[OFR2] orthorhombic TaCoIrNi (space group Pmmm, no. 47): net moment = 0.18 μB/atom
[r2SCAN meta-GGA] BaSnO3 (space group R-3), at 20 GPa: volume = 13.7 Å³/atom; vs lab value: BaSnO3 (Pm-3m) at ambient pressure: volume = 13.87 Å³/atom (diffraction)
[MS-PBEl] cubic Fe₃O₄, +2% [110] uniaxial strain, lateral dimensions fixed: density of states within about 0.4 eV of the Fermi level = 0.320 states/eV per atom, spin polarisation near the Fermi level = -85.55 %, largest spin moment on one atom = 3.789 μB; vs lab value: unstrained Fe3O4 (Fd-3m): ordered moment = 3.82 μB (single crystal, for Fe, 298 K, A (tetrahedral) site, 1.2% Ti, room temperature uncertain)
[PBE0] rhombohedral Sr₃Sb₂O₈ (space group R3̄m, no. 166), under biaxial strain of +2% in the (0001) plane: calculated smallest direct gap = 5.132 eV